DFT results

ordered Zr0.5Ti0.5O2 (P2/c) (+2% biaxial strain in the (010) plane) was studied in PBEsol, where its average electron effective mass equals 0.72 mₑ. ordered SnS0.4Se0.6 (C2/m) was studied in SevenNet-l3i5 (machine-learned potential), where its volume per atom equals 26.6 Å³ per atom. Within PET-OMat-S (machine-learned potential), SnIn4Cu5 (Cm) (remark: without LO-TO splitting) is found to have a highest-frequency Γ mode without LO–TO splitting of 194 1/cm. Al2Ta3Sc3N2 (Amm2) was studied in PBEsol, where its formation energy from the elements equals -0.87 eV per atom. Within PBE, ordered Cd1.5Zn1.5Ga (Amm2) (remark: doubtful) is found to have a density of states within about 0.2 eV of the Fermi energy of 0.280 states/eV per atom. Within PBE+U, V2OsO6 (P42/mnm) is found to have a volume per atom of 10.7 Å³ per atom. Mg2AlTaO6 (P4/mmm) was studied in MACE-MPA-0+D3(BJ) (machine-learned potential) (remark: without LO-TO splitting), where its highest-frequency Γ mode without LO–TO splitting equals 819 1/cm. CdPb3Te4 (P4/mmm) was studied in LDA, where its total energy with respect to the Imma-ordered phase equals 5.412 meV/atom. Within PBE+D3(BJ), ZnPbSiS4 (R3m) (-1.5% biaxial strain in the (0001) plane, other dimensions held) is found to have a density of states within about 0.2 eV of the Fermi energy of 0.239 states/eV per atom, an energy difference ΔE with respect to the unstrained lattice of 4.122 meV/atom and a mean in-plane stress σ∥ (positive = tensile) of -1.954 GPa. Within PBE, Al4Sr (I4/mmm) is found to have a density of states within about 0.2 eV of the Fermi energy of 0.252 states/eV per atom, a direction-averaged Drude plasma frequency of 4.305 eV, an intraband plasma energy for polarisation parallel to the basal plane of 5.001 eV, a Drude ħω_p (c-axis component) of 2.361 eV, an orientation-averaged ρλ product of 22.07 10⁻¹⁶ Ω m² and an in-plane ρλ product of 16.84 10⁻¹⁶ Ω m². VOCl (Pmmn) (+2.25% biaxial strain in the (001) plane) was studied in r²SCAN+D3(BJ) (remark: without LO-TO splitting), where its highest-frequency Γ mode without LO–TO splitting equals 530 1/cm. Na3OCl (Pm-3m) (+2% biaxial strain in the (111) plane) was studied in PET-OMAD-S (machine-learned potential), where its energy difference ΔE with respect to the unstrained lattice equals 2.802 meV/atom and its mean in-plane stress σ∥ (positive = tensile) equals 1.236 GPa. Within PBEsol, Ru2WTa (Pmmm) (at 20 GPa) is found to have a volume per atom of 14.2 Å³ per atom. Within PBE, Pb2Pd (I4/mcm) (-0.5% biaxial strain in the (001) plane) is found to have a density of states within about 0.2 eV of the Fermi energy of 0.515 states/eV per atom, an energy difference ΔE with respect to the unstrained lattice of 0.455 meV/atom and a mean in-plane stress σ∥ (positive = tensile) of -0.549 GPa. Al2YLaO6 (P4/mmm) was studied in RPBE, where its computed smallest direct gap equals 3.562 eV. Within PET-MAD-S 1.6 (machine-learned potential), WNbCP (Pmma) (remark: without LO-TO splitting) is found to have a highest-frequency Γ mode without LO–TO splitting of 779 1/cm. GaIn3AsSb3 (Pmm2) was studied in WC (remark: doubtful: it includes the strain energy of another functional's geometry), where its formation energy from the elements equals -0.08 eV per atom. AlRbH4 (I-4m2) was studied in r²SCAN+D3(BJ), where its computed smallest direct gap equals 4.874 eV. Within PBE, Mn4Nb5P4 (I4/m) is found to have a volume per atom of 13.6 Å³ per atom. A sheet of TiSTe (-0.75% uniaxial strain in its plane, at right angles to a shortest lattice vector) was studied in PBEsol, where its workfunction equals 5.05 eV. Within PBEsol, ReTiNb2 (P2/m) (+1.2% biaxial strain in the (001) plane) is found to have a cell parameter a of 2.841 Å, a unit cell dimension b of 4.570 Å, a c-axis lattice parameter of 5.165 Å, a crystal density of 10.63 g/cm³, an average nearest-neighbor distance of 2.674 Å and a shortest Ti nearest-neighbour distance of 2.676 Å. CoRu (Cmmm) was studied in PBE, where its magnetic moment equals 1.21 μB per atom. ordered Ge0.25Si0.75O2 (Cmmm) was studied in HSE06+D3(BJ), where its computed smallest direct gap equals 5.587 eV. Sn4Cu3Au (C2/m) (+4.5% shear strain between [010] and [100]) was studied in PBEsol, where its average nearest-neighbor distance equals 2.585 Å, its shortest Cu nearest-neighbour distance equals 2.493 Å and its longest center-to-vertex distance in the Cu coordination polyhedron equals 2.819 Å. B3 AlP (+0.8% biaxial strain in the (111) plane) was studied in GW (G0W0 from PBE), where its computed smallest direct gap equals 3.772 eV. Experimentally, unstrained AlP (F-43m) has a smallest direct gap of 3.62 eV. hcp Ru (P63/mmc) was studied in PBEsol, where its Fermi-surface average of vF equals 6.937 10⁵ m/s, its direction-averaged Drude plasma frequency equals 8.906 eV, its intraband plasma energy for polarisation parallel to the basal plane equals 8.560 eV, its Drude ħω_p (c-axis component) equals 9.561 eV, its orientation-averaged ρλ product equals 4.582 10⁻¹⁶ Ω m² and its in-plane ρλ product equals 5.115 10⁻¹⁶ Ω m². As measured, Ru (P63/mmc) has a product of resistivity and mean free path of 5.06 10⁻¹⁶ Ω m² (film, by Fuchs' model, Fuchs-Sondheimer fit of resistivity against thickness). Within r2SCAN, GaMnSe2Br (P2/m) (remark: not the ground state) is found to have a density of states within about 0.2 eV of the Fermi energy of 0.036 states/eV per atom, a near-EF spin polarization of 19.18 % and a largest on-site spin moment of 4.442 μB. AlIrBi2O6 (P4/mmm) was studied in MACE-MPA-0 (machine-learned potential), where its formation energy from the elements equals -1.41 eV per atom. Within r2SCAN, ordered Hg0.5Cd0.5Se (P3m1) is found to have a volume per atom of 29.3 Å³ per atom. tetragonal LaOCl (+1.5% biaxial strain in the (001) plane) was studied in PBE, where its energy difference ΔE with respect to the unstrained lattice equals 2.886 meV/atom and its mean in-plane stress σ∥ (positive = tensile) equals 1.605 GPa. Tl3ClBr2 (P-6m2) was studied in PBEsol, where its average electron effective mass equals 0.24 mₑ. TiW2HfSi4 (Pmm2) was studied in PBE, where its density of states within about 0.2 eV of the Fermi energy equals 0.393 states/eV per atom.